Volume: calculated and measured

tokyoite (Ba2MnV2O8(OH)). Calculations give 13.69 Å³/atom with r2SCAN+U. Experiment gives 13.60 Å³/atom (293 K, diffraction).

RbNa7Co2O6 (C2/m). Calculations give 15.49 Å³/atom with r²SCAN, 16.26 Å³/atom with PBE+U and 16.13 Å³/atom with PBE. In the lab it is 15.90 Å³/atom (diffraction).

Ba3V2O8 (R-3m). Calculations give 16.3 Å³/atom with PBE, 15.89 Å³/atom with PBE0 and 15.91 Å³/atom with HSE06. In the lab it is 15.88 Å³/atom (diffraction).

CePt5 (P6/mmm). Calculations give 18.44 Å³/atom with r²SCAN, 17.88 Å³/atom with PBEsol and 18.74 Å³/atom with MACE-MPA-0 (machine-learned potential). In the lab it is 18.19 Å³/atom (diffraction).

A-site-ordered perovskite CaCu3Ru4O12. Calculations give 9.96 Å³/atom with PBEsol, 10.41 Å³/atom with PBE and 10.18 Å³/atom with r²SCAN. Experiment gives 10.25 Å³/atom (diffraction).

C14H18N4O4S2 (P-1). Calculations give 10.02 Å³/atom with r2SCAN+rVV10. In the lab it is 10.50 Å³/atom (129 K, diffraction).

MoSbOF9 (P21/c). Calculations give 14.13 Å³/atom with r2SCAN+rVV10. Measurements give 15.52 Å³/atom (diffraction).

antipovite (Cu5O2(PO4)2). Calculations give 11.8 Å³/atom with HSE06, 11.4 Å³/atom with r²SCAN and 10.79 Å³/atom with r2SCAN+U+rVV10. Measurements give 11.35 Å³/atom (diffraction).

Cs4U2V2O13 (Pmmn). Calculations give 19.76 Å³/atom with r²SCAN. In the lab it is 19.35 Å³/atom (diffraction).

Cs2TiO(P2O7) (Pnma). Calculations give 18.17 Å³/atom with r²SCAN. Experiment gives 17.80 Å³/atom (293 K, diffraction).

C8H12ClCu (P-1). Calculations give 9.23 Å³/atom with r2SCAN+rVV10. Measurements give 9.85 Å³/atom (173 K, diffraction).

ZrTi2O (Cmmm). Calculations give 15.18 Å³/atom with PBE and 14.61 Å³/atom with PET-OMAD-S (machine-learned potential). In the lab it is 15.04 Å³/atom (diffraction).

BN4S4F3 (P21/c). Calculations give 15.33 Å³/atom with r2SCAN+rVV10. Experiment gives 16.53 Å³/atom (diffraction).

C4H5CuN2S3 (P21/c). Calculations give 12.2 Å³/atom with r2SCAN+rVV10. In the lab it is 13.02 Å³/atom (293 K, diffraction).

rokühnite (FeCl2·2H2O). Calculations give 11.77 Å³/atom with PBEsol, 13.11 Å³/atom with PBE and 12.26 Å³/atom with r²SCAN. Measurements give 12.57 Å³/atom (diffraction) and 12.06 Å³/atom (diffraction).

C6H4N2S2 (P212121). Calculations give 11.97 Å³/atom with r2SCAN+rVV10. Experiment gives 12.85 Å³/atom (293 K, diffraction).